{"compound": "ruthenium diboride", "space_group": "P6/mmm", "measured": "RuB2 (Pmmn): volume = 8.97 Å³/atom (diffraction)", "method": "r2SCAN", "volume [Å³ per atom]": 8.5}
{"compound": "silver metasilicate", "space_group": "P2_12_12_1", "measured": "volume = 13.35 Å³/atom (diffraction)", "method": "r2SCAN", "volume [Å³ per atom]": 13.4}
{"compound": "Mn2Fe3Si", "space_group": "I41/amd", "method": "r2SCAN", "volume [Å³ per atom]": 11.8}
{"compound": "Pt1 Ra1 S2", "space_group": "Cmcm", "method": "r2SCAN+U", "volume [Å³ per atom]": 27.5}
{"compound": "Se2 Ta2 Te1", "space_group": "P2_1/m", "method": "r2SCAN+rVV10", "volume [Å³ per atom]": 21.5}
{"compound": "1:2 ordered perovskite barium zinc tantalate", "method": "r2SCANh", "volume [Å³ per atom]": 13.7}
{"compound": "La3BiO6", "space_group": "R-3", "method": "HSE06", "volume [Å³ per atom]": 18.0}
{"compound": "CsPO3", "space_group": "P21/c", "method": "r2SCAN+rVV10", "volume [Å³ per atom]": 18.1}
{"compound": "AuCl2", "space_group": "P-1", "measured": "volume = 25.38 Å³/atom (diffraction)", "method": "r2SCAN+rVV10", "volume [Å³ per atom]": 24.7}
{"compound": "BaSrAuSi3", "space_group": "Cmme", "method": "r2SCAN", "volume [Å³ per atom]": 24.9}
{"compound": "Bi2 Fe1", "space_group": "I4/mcm", "method": "r2SCAN", "volume [Å³ per atom]": 23.8}
{"compound": "Au1 Y1 Zn4", "space_group": "P-6m2", "method": "r2SCAN", "volume [Å³ per atom]": 17.3}
{"compound": "C1 N5 Zr6", "space_group": "C2/m", "method": "r2SCAN", "volume [Å³ per atom]": 12.2}
{"compound": "Bi1 Pt1 Te1", "space_group": "P2_13", "method": "r2SCAN+rVV10", "volume [Å³ per atom]": 24.9}
{"compound": "As1 In3 P2", "space_group": "Imm2", "method": "r2SCAN+rVV10", "volume [Å³ per atom]": 26.3}
{"compound": "full-Heusler Co2MnAl", "method": "r2SCAN", "volume [Å³ per atom]": 11.3}
{"compound": "ε-zinc hydroxide", "measured": "volume = 10.65 Å³/atom (5 K, diffraction)", "method": "HSE06+D3", "volume [Å³ per atom]": 10.3}
{"compound": "B3 Li2 Mn3 O9", "space_group": "P1", "method": "r2SCAN+U", "volume [Å³ per atom]": 10.2}
{"compound": "Cl1 H1 O1 Zn1", "space_group": "P6_3mc", "method": "HSE06+D3", "volume [Å³ per atom]": 12.3}
{"compound": "LiSbO3", "space_group": "R-3", "measured": "LiSbO3 (Pnna): volume = 10.78 Å³/atom (diffraction)", "method": "r2SCAN", "volume [Å³ per atom]": 11.3}
{"compound": "CoC4N2H4Cl2", "space_group": "Cmmm", "measured": "volume = 11.60 Å³/atom (180 K, diffraction)", "method": "r2SCAN", "volume [Å³ per atom]": 11.8}
{"compound": "Ca1 Fe1 O1 Se1", "space_group": "Pnma", "method": "r2SCAN", "volume [Å³ per atom]": 18.8}
{"compound": "Ba2 Ir1 Sr1", "space_group": "Cmcm", "method": "r2SCAN+rVV10", "volume [Å³ per atom]": 39.2}
{"compound": "Hg1 Li1 O4 V1", "space_group": "Cmcm", "method": "r2SCAN+U", "volume [Å³ per atom]": 13.1}